Benchmark for K3InCl6 (P21/c)

Volume. Calculations give 27.59 Å³/atom with r²SCAN+rVV10. Measurements give 27.65 Å³/atom (295 K, diffraction).